DFT results

Crystal	Space group	System	lab value	Functional	Remark	net magnetic moment μ [Bohr magnetons per atom]
neptunium phosphide (NpP)	Pm-3m	-	-	WC	-	1.89
Ce-Li-Zn compound CeLi2Zn3	P6/mmm	-	-	PBEsol+SOC	-	0.14
Nd-Co-Al compound Nd2Co2Al	Immm	-	-	SOGGA	doubtful	1.20
Fe3PtNi2	Cmmm	+1.2% shear strain between [001] and [100]	-	PBEsol	-	1.60
Fe-Pt-In compound Fe3Pt4In	Pmmm	-	-	LDA	-	1.16
Co-Ni-Sn compound Co2NiSn	P4/mmm	-	-	WC	-	0.52
uranium iron silicide (UFe5Si3)	P4/mmm	-	-	WC	doubtful	0.28
barium indium vanadium fluoride (BaInVF6)	P3m1	magnetic ordering: UUD	-	HSE06	-	0.07
SrMnSO6	P312	-	-	HSE06	-	0.33
Co-Ni-Pt compound Co21NiPt2	Immm	P = 3 GPa	-	PBEsol	-	1.48
Fe4Se5	Cmcm	-	-	r²SCAN	not the ground state; doubtful: it relaxed to a cell whose proportions differ from the given one's by over 8%	1.53
Ta-Co-Ni compound TaCo2Ni	I-4m2	shear strain of +3% between the [100] and [001] directions	-	WC	-	0.40
KRbNaHoF6	F-43m	-	-	PBEsol+SOC	-	0.39
scandium silver chromium selenide (Sc3Ag3CrSe8)	R-3m	-	-	HSE06	-	0.19
Co5Ge	P-3m1	at 2.5 GPa	-	HSE06	-	1.65
Pt-Fe-Ni compound PtFe6Ni7	P4/mmm	P = 6 GPa	-	PBEsol	-	1.40
TaFe2	Fd-3m	-	-	r²SCAN	-	1.39
manganese chromium boride (MnCrB4)	P6/mmm	-	-	LDA	-	0.35
Co-Ag compound CoAg6	R-3m	-	-	r²SCAN	-	0.29
iron nickel germanide (Fe2Ni9Ge)	P4/mmm	-	-	PBEsol+SOC	-	0.84
Cr-Pt compound CrPt3	I4/mmm	ferromagnetic (001) planes stacked antiferromagnetically	CrPt3 (Cu3Au type, Pm-3m): saturation moment per atom = 0.545 μB (0 K, ordered state)	r²SCAN	-	0.00
Co-Ni-Cu compound Co4Ni3Cu	P2/m	[010] axis strained uniaxially by +2%	-	r²SCAN	-	1.18
Co5PdNi2	R3m	at 10 GPa	-	PBEsol	-	1.21
Gd-Sn compound GdSn3	Pm-3m	-	-	LDA (VWN)	not the ground state	1.69
Fe2WCSn	P4/mmm	under biaxial strain of -2% in the (001) plane	-	LDA	-	0.29
manganese rhodium cobalt germanide (MnRhCoGe)	F-43m	-	saturation moment per atom = 1.225 μB (LiMgPdSn-type (Y-type) cubic Heusler, 5 K, vibrating sample magnetometry up to 50 kOe)	r²SCAN-L	-	1.25
gamma′-Ni3Al	-	biaxially strained by +2% in the (001) plane, cell otherwise fixed	unstrained Ni3Al (Pm-3m): saturation moment per atom = 0.0563 μB (magnetization measurement)	HSE06	-	0.31
manganese bismuth sulfide (MnBi2S4)	C2/m	FM state	-	TASK	-	0.71
Zr2Rh4FeNi	Cmmm	-	-	r²SCAN	-	0.61
manganese iron aluminum sulfide (Mn2Fe3AlS8)	R-3m	-	-	r²SCAN+rVV10	-	0.35
Ba2Fe2O5	P4/mmm	-	-	r²SCAN-L	not the ground state	0.94
V-Ag compound VAg3	Pm-3m	-	-	rev-vdW-DF2	-	0.88